Calculated properties

| Crystal | Space group | System | Theory | Remark | Result | experiment |
|---|---|---|---|---|---|---|
| Ga₂B₂N₂SbAs | Pm, monoclinic | - | MACE-MPA-0 (machine-learned potential) | - | S-wave velocity of the polycrystalline material 2.587 km s⁻¹; θD^el 354.9 K | - |
| Zr2InC MAX phase | P63/mmc | neutral N interstitial, 32-atom cell, from the pure elements | PET-OMat-S (machine-learned potential) | - | energy of formation -0.38 eV | - |
| gallium aluminum phosphide GaAl₂P₃ | P3m1, trigonal | (11-20) surface, 7.7 Å slab | GGA-PBEsol | - | average nearest-neighbor distance ⟨dNN⟩ 2.333 Å; film thickness (nucleus to nucleus) 6.220 Å; shortest nearest-neighbor distance 2.320 Å | - |
| YInSi2O7 | C2 | - | GGA-PBEsol | - | volume per atom 12.5 Å3/atom | - |
| tantalum vanadium oxide TaVO₅ | P2₁/m, monoclinic | (010) surface, 7.4 Å slab | GGA-PBEsol | - | surface energy per unit area 0.58 J/m² | - |
| tantalum tin selenide TaSnSe₄ | P2/m, monoclinic | nanosheet, 2 monolayers | PBE+D3(BJ) | - | WF 5.29 eV | - |
| GeSe₂ | Fdd2, orthorhombic | - | r²SCAN | doubtful: it includes the strain energy of another functional's geometry | E_f -0.30 eV atom⁻¹ | GeSe2 (phase not stated): formation enthalpy = -93.2 kJ/mol (298.15 K) |
| WC-type NbN(11-20) surface | - | 8.8 Å slab | GGA-PBEsol | - | average DOS within approximately ±0.2 eV of the Fermi level 0.559 states/eV per atom | - |
| Ba₂As₂Se₅ | P2₁, monoclinic | neutral vacant As site (Va_As) (site 4 of 4), 36-atom supercell | DFT-LDA | - | total spin moment ms of the cell 0.933 Bohr magnetons; maximum local spin moment 0.300 Bohr magnetons | - |
| LaSbTe | P4/nmm | - | GGA-PBEsol | - | E_f -1.29 eV atom⁻¹ | - |
| FeAlF5 | Immm | - | GGA-PBEsol | - | maximum local spin moment 3.309 Bohr magnetons | - |
| CdCuSeSO8 | Cm | - | MACE-MPA-0 (machine-learned potential) | - | E_f -1.11 eV atom⁻¹ | - |
| Sb2BiBrI2 | P21 | - | PBE+D3(BJ) | - | lattice parameter along the a axis 4.329 Å; length of lattice vector b 10.15 Å; lattice parameter c 9.246 Å | - |
| GaAl3O6 | R-3 | - | PBE0@PBE | - | calculated electronic band gap 7.28 eV | GaAl3O6 (alloy, R-3c): band gap = 7.88 eV (film, XPS energy-loss onset) |
| iron nickel boride FeNi₂B₃ | C2/m, monoclinic | - | DFT-LDA | doubtful: it includes the strain energy of another functional's geometry | E_f -0.33 eV atom⁻¹ | - |
| Cd₃Hg₃Se₅Te | P3m1, trigonal | - | GGA-PBEsol | - | lattice parameter along the a axis 4.371 Å; lattice parameter c 21.45 Å | - |
| tantalum nitride TaN | P-6m2, hexagonal | (11-20) surface, 5.8 Å slab | r²SCAN | - | average DOS within approximately ±0.2 eV of the Fermi level 0.541 states/eV per atom | - |
| Sr₂SbCl | P3m1, trigonal | neutral vacant Sr site (Va_Sr) (6-fold site), 36-atom supercell | WC | doubtful: the moment doesn't fit the electron count, so bands are partly filled on this k-mesh | calculated max. energy gap near EF 1.611 eV; calculated E_LUMO − E_HOMO 0.000 eV | - |
| spinel CdRh₂O₄ | - | - | GGA-PBEsol | doubtful | ⟨ε∞⟩ 9.808; isotropically averaged refractive index n(λ → ∞) 3.132 | - |
| BiSbRuFeO₆ | R3, rhombohedral | - | MACE-MPA-0 (machine-learned potential) | - | bulk modulus K 86 GPa | - |
| Li | Fm-3m, cubic | neutral Li self-interstitial (Liᵢ), 36-atom supercell | GGA-PBEsol | - | average DOS within approximately ±0.4 eV of the Fermi level 0.472 states/eV per atom | - |
| bismite (Bi₂O₃) | - | - | HSE06@PBE | - | calculated min. direct gap 3.544 eV | Bi2O3 (β, tetragonal, P-421c): band gap = 2.58 eV |
| ordered Si₀.₅Ge₀.₅O₂ | P2₁/c, monoclinic | - | r²SCAN | doubtful: it includes the strain energy of another functional's geometry | E_f -2.07 eV atom⁻¹ | - |
| GeSi3 | P21/m | - | SevenNet-0 (machine-learned potential) | - | E_f 0.00 eV atom⁻¹ | - |
| ordered W₀.₅Mo₀.₅Se₂ | Pmma, orthorhombic | - | LDA+SOC | doubtful: it includes the strain energy of another functional's geometry | E_f -0.59 eV atom⁻¹ | - |
| cadmium magnesium zinc oxide CdMgZnO₃ | P1, triclinic | - | r²SCAN | - | density 5.226 g/cm³; average nearest-neighbor distance ⟨dNN⟩ 1.997 Å; lattice parameter along the a axis 5.825 Å; length of lattice vector b 5.827 Å; lattice parameter c 6.354 Å; Zn–neighbour distance averaged over the 4 closest atoms 2.014 Å | - |
| BN | - | Ge-for-B substitution (Ge_B) in a sheet, sublattice concentration 1/16 | DFT-LDA | - | total spin moment ms of the cell 1 Bohr magnetons; maximum local spin moment 0.649 Bohr magnetons | - |
| YInScAlN₄ | P2/m, monoclinic | - | GGA-PBE | doubtful: the cell and its end members may not have kept one structure | alloy formation enthalpy from the P2/m parent compounds Y₂ScAlN₄ and In₂ScAlN₄ -32.51 meV per atom | - |
| hafnium titanium nitride HfTi₂N₃ | P-3m1, trigonal | neutral vacant Hf site (Va_Hf), 24-atom supercell | GGA-PBE | - | average DOS within approximately ±0.4 eV of the Fermi level 0.344 states/eV per atom | - |
| HfSSe | P-3m1 | sheet, 1 layer | PBE0@PBE | - | conduction band minimum below the vacuum level 4.30 eV | - |
| lithium calcium gallium arsenide LiCaGaAs₂ | P3m1, trigonal | (11-20) surface, 4.2 Å slab | DFT-LDA | - | VBM depth below vacuum 4.53 eV | - |
| Sr2ZrTiO6 | I4/m | neutral O vacancy (6-fold site), 30-atom cell | GGA-PBE | doubtful: the moment doesn't fit the electron count, so bands are partly filled on this k-mesh | total spin moment ms of the cell 1.009 Bohr magnetons; maximum local spin moment 0.130 Bohr magnetons | - |